Calculated properties

We ran DD-r2SCANH with spin-orbit coupling on CuCsC4O4 (#8) and found that its excess of the least direct gap over the band gap by DD-r2SCANH is 0.21 eV.
We ran r2SCAN meta-GGA on Al2SrO4 (#82) and found that its theoretical band gap is 5.06 eV. In the lab, Al2SrO4 (P21) shows a band gap of 6.5 eV.
We ran r2SCAN+rVV10 on AuOBr (#14) and found that its magnetic moment is 0.00 μB per atom.
When irarsite (IrAsS) (P213) is calculated with r2SCAN meta-GGA, the electronic permittivity is 13.88, the lowest optical vibration at Γ is 130 cm⁻¹, the highest vibration at Γ, with the longitudinal shift is 393 cm⁻¹ and the polar coupling factor 1/ε∞ − 1/ε0 is 0.0129.
When Li6GeBr8 (Fm-3m) is calculated with r2SCAN+rVV10, the electron effective mass is 0.53 electron masses.
We ran r2SCAN+rVV10 on Na4SrBi2 (R-3m) and found that its density is 4.58 g/cm³, its energy above competing phases is 27 meV/atom and its cohesive energy is 2.30 eV/atom.
When Ga4Cu2Te7 (#5) is calculated with HSE06 hybrid DFT, the theoretical band gap is 1.42 eV. Experimentally, Ga4Cu2Te7 (sphalerite, F-43m) has an optical gap of 1.04 eV (300 K, absorption).
When HoLa3O4Te2 (#38) (temperature: 300) is calculated with r2SCAN meta-GGA, the lattice thermal conductivity in its best direction at 300 K by the Boltzmann equation in r2SCAN is 4.77 W/(m K), the mean lattice thermal conductivity with one isotope of each element at 300 K by the Boltzmann equation in r2SCAN is 3.79 W/(m K), the share of the heat-carrying phonons' scattering that is by four-phonon collisions at 300 K by the Boltzmann equation in r2SCAN is 8 %, the free path beyond which half of the heat is carried at 300 K by the Boltzmann equation in r2SCAN is 13.9 nm, the lattice thermal conductivity along a at 300 K by the Boltzmann equation in r2SCAN is 4.77 W/(m K) and the lattice thermal conductivity along b at 300 K by the Boltzmann equation in r2SCAN is 4.67 W/(m K).
We ran r2SCAN+rVV10 on Li2PbS2 (P-3m1) and found that its Fröhlich coupling α of the electrons is 1.96, its binding of the electrons' large polaron is 62.7 meV, its Fröhlich coupling α of the holes is 1.94, its binding of the holes' large polaron is 61.8 meV, its mean energy of the longitudinal polar phonons is 31 meV and its static permittivity behind the polarons is 25.6.
When Li3CrO4 (P2/c) is calculated with r2SCAN+U, the volume is 8.2 Å³ per atom.
When HfGeS (#129) is calculated with DFT (PBEsol), the formation energy is -1.17 eV per atom.
We ran HSE06 hybrid DFT on AgAuGa2Te4 (I-4) and found that its theoretical least direct gap is 0.68 eV.
We ran DFT (PBEsol) on Na2S (#186) and found that its formation energy is -0.99 eV per atom. As measured, Na2S (Fm-3m) has a formation enthalpy of -364.8 kJ/mol (298 K).
When Cu2BaGeAs (#107) is calculated with DFT-LDA, the theoretical band gap is 0.00 eV.
When TlCa2SbTe4 (Cmmm) is calculated with derived from perturbation theory for the dielectric response (r2SCAN), the mean Born charge of Sb is 7.67 e and the largest principal refractive index is 4.29.
We ran AMSET (r2SCAN's bands fitted to HSE06's, with spin-orbit coupling) on Ti2PbBaO6 (#99) (temperature: 300, bands: hse06, carriers: holes, doping: 19) and found that its mobility of holes at 300 K by AMSET is 54 cm²/(V s), its mobility of holes at 300 K by AMSET along the second-best axis is 65 cm²/(V s), its share of polar phonons in the pure crystal's scattering of holes at 300 K is 77 %, its rate at which polar phonons scatter holes in the pure crystal at 300 K is 42.0 per ps, its mobility with 10¹⁹ holes per cm³ at 300 K by AMSET is 82 cm²/(V s) and its conductivity with 10¹⁹ holes per cm³ at 300 K by AMSET is 131 S/cm.
We ran r2SCAN+U on CoLi2F4 (#65) and found that its volume is 10.4 Å³ per atom.
When SnZnCa (#186) is calculated with HSE06 hybrid DFT, the theoretical band gap is 0.00 eV.
We ran r2SCAN meta-GGA on Pb2K2O3 (#166) and found that its electronic permittivity is 4.46, its lowest optical vibration is -116 cm⁻¹ and its highest vibration at Γ, with the longitudinal shift is 695 cm⁻¹.
When Ni2BaTe2 (#139) is calculated with r2SCAN meta-GGA, the density is 7.11 g/cm³, the energy above competing phases is 210 meV/atom, the cohesive energy is 3.90 eV/atom and the states at Fermi level is 0.72 per eV per atom.
When CaNi2B2 (I4/mmm) is calculated with r2SCAN+rVV10, the density is 4.89 g/cm³, the energy above competing phases is 118 meV/atom, the cohesive energy is 5.22 eV/atom and the states at Fermi level is 0.40 per eV per atom.
When CsNbB2O6 (Cm) is calculated with optB86b-vdW, the volume is 14.8 Å³ per atom. Measurements on CsNbB2O6 (Pmn21) find a volume of 14.58 Å³/atom (diffraction).
We ran r2SCAN+D4 on Ge3Te2Se (#156) and found that its density-of-states mass of the electrons is 0.90 mₑ, its electrons' least distance to the next band, among the states near their edge is 0.24 eV, its electron mass in the lightest direction is 0.12 mₑ, its electron mass in the heaviest direction is 0.35 mₑ, its electrons' distance to the next band at their edge is 0.33 eV and its density-of-states mass of the holes is 1.98 mₑ.
When LiBaTeF (P4/nmm) is calculated with HSE06 hybrid DFT, the theoretical least direct gap is 3.39 eV.